First-principles data

formula; space group; system; functional; remark; result; experiment
Cd₂GeO₄; Fddd, No. 70; -; r2SCAN; -; "weighted surface energy γ̄ (Wulff shape) 0.79 J/m^2; fraction of the Wulff shape covered by the predominant {hkl} family 71 %; flatness of the minimum-surface-energy crystal shape 1.24; degree of elongation of the equilibrium particle shape 1.06; Wadell sphericity of the Wulff polyhedron 0.89; energy of formation of a 5 nm nanocrystal -1.473 eV per atom"; -
Hg₂CrO₅; P1̄, No. 2; -; r2SCAN; -; E_form -1.11 eV per atom; -
OV⁰ in 3C-SiC with back Sn at (−1, −1, +0.5)% strain; -; -; our DFT code (PBE, 216 sites); -; "axial zero-field splitting (ZFS) constant D 1089 MHz; ¹³C isotropic hyperfine constant a at the C1 site 84.3 MHz; ¹³C dipolar hyperfine coupling b at C1 19.8 MHz"; -
CsAlTe₂; C2/c, No. 15; -; r2SCAN+rVV10; -; mean atomic volume 40.2 A^3/atom; -
VW2B4; P42/mmc; -; r2SCAN; -; "mass density 11.81 g/cm³; E_compound − E_competing phases 38 meV/atom; E_coh 7.00 eV per atom; Fermi-level density of states 0.34 per eV per atom"; -
TbCo₂Si₂(0 0 1) surface; I4/mmm, No. 139; another cut, no spin; r2SCAN; -; specific surface energy 1.94 J/m^2; -
GaP with 1×10¹⁶ cm⁻³ Zn at +0.6% strain; -; -; VASP (r2SCAN); the next with an even envelope; splitting ΔE to the next level 34.9 meV; -
Ba₂AuGe; Pmma, No. 51; -; PBE; -; mean atomic volume 34.1 A^3/atom; -
NpAu₂Cd₂; C2/m, No. 12; -; r2SCAN; -; "max. atomic moment 3.82 μB; saturation magnetization 0.00 T; absolute value of the spin polarization at EF 0.0 %; min(E_non-FM) − EFM -154.8 meV per magnetic atom"; -
CaBiO2Cl; R-3m; (0001) surface; r2SCAN+rVV10; -; "semi-local DFT ionization potential (IP) 8.87 eV; semilocal EA 6.44 eV"; -
Rh/Ru(0001) under +1.5% strain at 220 °C; -; -; RPBE energies in a Boltzmann average over cells with 0 to 3 CO; -; surface coverage of adsorbed CO 0.36 ML; -
HfO2: monoclinic HfO2 with 3 C and 1 Ti added, and 1 Hf and 1 O removed, in charge state +2, structure 4b6c3e; -; -; r2SCAN; -; energy relative to the starting structure -2.69 eV; -
Rb2Pb2O3; I213; N on O's site; r2SCAN; -; "defect Huang-Rhys factor S 15.8; emission FWHM at room temperature 0.43 eV"; -
C15 LaMg2; Fd-3m; -; r2SCAN; -; mean atomic volume 28.3 A^3/atom; volume = 28.49 Å³/atom (295 K, diffraction)
ThCr₄Al₈; I4/mmm, No. 139; -; LDA; -; E_form -0.18 eV per atom; -
WSe₃Cl(0 1 1) surface; P1̄, No. 2; -; r2SCAN+rVV10; -; specific surface energy 0.14 J/m^2; -